{"compound": "bcc Sb", "system": "at a pressure of 1 GPa", "method": "vdW-DF", "mean atomic volume [Å3/atom]": 29.5, "expt.": "Sb (R-3m) at ambient pressure: volume = 30.14 Å³/atom (diffraction)"}
{"compound": "Au₄Co₃IrTe₈", "space_group": "R3̄m", "method": "GGA-PBEsol", "mean atomic volume [Å3/atom]": 24.4}
{"compound": "BaO₃Ta", "space_group": "Pm3̄m", "method": "TM", "mean atomic volume [Å3/atom]": 13.7}
{"compound": "CoNi", "space_group": "Pmma", "system": "at a pressure of 20 GPa", "method": "EAM (force field)", "mean atomic volume [Å3/atom]": 10.0}
{"compound": "IrCo3Si8", "space_group": "Cmmm", "method": "GGA-PBEsol", "mean atomic volume [Å3/atom]": 13.2}
{"compound": "4H-CGe", "space_group": "P6₃mc", "system": "-3% uniaxial deformation along [0001]", "method": "MACE-MPA-0 (machine-learned potential)", "mean atomic volume [Å3/atom]": 12.1}
{"compound": "Ag₂HfO₆S", "space_group": "Fm3̄m", "method": "PET-OMat-S (machine-learned potential)", "mean atomic volume [Å3/atom]": 10.8}
{"compound": "Au₂CuMg₃Y₃", "space_group": "P6̄2m", "system": "-2.4% (112̄0) biaxial strain", "method": "GGA-PBEsol", "mean atomic volume [Å3/atom]": 21.1}
{"compound": "HfWTi2Si4", "space_group": "Pmm2", "method": "HSE", "mean atomic volume [Å3/atom]": 15.4}
{"compound": "LuAgTeSe", "space_group": "P2/m", "method": "GGA-PBEsol", "mean atomic volume [Å3/atom]": 24.7}
{"compound": "ordered PbS₀.₂Te₀.₈", "space_group": "R3̄m", "method": "MS2", "mean atomic volume [Å3/atom]": 31.8}
{"compound": "CrMo₄Si₃", "space_group": "I4/mcm", "system": "+1% (100) biaxial strain", "method": "GGA-PBEsol", "mean atomic volume [Å3/atom]": 13.7}
{"compound": "AsCaPRb₂Sr", "space_group": "Pm", "system": "+3% uniaxial deformation along [100]", "method": "SevenNet-0+D3(BJ) (machine-learned potential)", "mean atomic volume [Å3/atom]": 34.8}
{"compound": "BeHgZn2S3Se", "space_group": "Cm", "method": "r²SCAN+rVV10", "mean atomic volume [Å3/atom]": 20.2}
{"compound": "CH₄N₂O", "space_group": "P4̄2₁m", "system": "at a pressure of 3 GPa", "method": "r²SCAN+D3(BJ)", "mean atomic volume [Å3/atom]": 7.8, "expt.": "CH4N2O (P-421m) at ambient pressure: volume = 9.07 Å³/atom (12 K, diffraction)"}
{"compound": "Cu₂FePd₈", "space_group": "C2/m", "system": "+1% (001) biaxial strain", "method": "r²SCAN", "mean atomic volume [Å3/atom]": 14.3}
{"compound": "AlAuO₆Ti₂", "space_group": "P4/mmm", "system": "at a pressure of 6 GPa", "method": "HSE", "mean atomic volume [Å3/atom]": 10.6}
{"compound": "GaPt₃Y₄", "space_group": "Pmm2", "system": "+2% (001) biaxial strain", "method": "r²SCAN", "mean atomic volume [Å3/atom]": 22.9}
{"compound": "Nb5TaC3N3", "space_group": "P3m1", "method": "PET-OMat-S (machine-learned potential)", "mean atomic volume [Å3/atom]": 11.4}
{"compound": "Ag₈Ta", "space_group": "I4/mmm", "system": "at a pressure of 2 GPa", "method": "EAM (force field)", "mean atomic volume [Å3/atom]": 17.4}
{"compound": "Ni4SiGe3", "space_group": "Pm", "system": "-1.5% biaxial strain in the (010) plane", "method": "r²SCAN", "mean atomic volume [Å3/atom]": 12.8}
{"compound": "AgAuNa₂Te₂", "space_group": "Pmmn", "method": "GGA-PBEsol", "mean atomic volume [Å3/atom]": 25.9}
{"compound": "Rh3Sn4", "space_group": "R-3m", "method": "SevenNet-l3i5 (machine-learned potential)", "mean atomic volume [Å3/atom]": 20.0}
{"compound": "C₁₀H₈N₆", "space_group": "P2₁", "system": "at a pressure of 1 GPa", "method": "DFT-LDA", "mean atomic volume [Å3/atom]": 9.0, "expt.": "C10H8N6 (P21) at ambient pressure: volume = 10.59 Å³/atom (172 K, diffraction)"}
{"compound": "O₆ScSn₂Ta", "space_group": "Fm3̄m", "method": "r²SCAN", "mean atomic volume [Å3/atom]": 13.4}
{"compound": "In8Bi2AsP3", "space_group": "Pm", "method": "GGA-PBEsol", "mean atomic volume [Å3/atom]": 24.5}
{"compound": "P", "space_group": "Pa3̄", "system": "at a pressure of 6 GPa", "method": "DFT-LDA", "mean atomic volume [Å3/atom]": 13.4, "expt.": "P (Cmce) at ambient pressure: volume = 19.03 Å³/atom (293 K, diffraction)"}
{"compound": "La₄O₁₂Ti₃", "space_group": "R3̄", "method": "GGA-PBEsol", "mean atomic volume [Å3/atom]": 12.1, "expt.": "volume = 12.33 Å³/atom (diffraction)"}
{"compound": "AsAuCa", "space_group": "P4/nmm", "method": "mBEEF", "mean atomic volume [Å3/atom]": 21.9}
{"compound": "Li₃Pd₂PtSi₃Y₃", "space_group": "Imm2", "method": "GAM", "mean atomic volume [Å3/atom]": 16.3}
{"compound": "Cr₇Ge", "space_group": "Pm3̄", "system": "-1% (111) biaxial strain", "method": "HSE", "mean atomic volume [Å3/atom]": 11.3}
{"compound": "ordered Cd₀.₇₅Hg₀.₂₅S", "space_group": "Pm3̄m", "method": "HSE", "mean atomic volume [Å3/atom]": 20.5}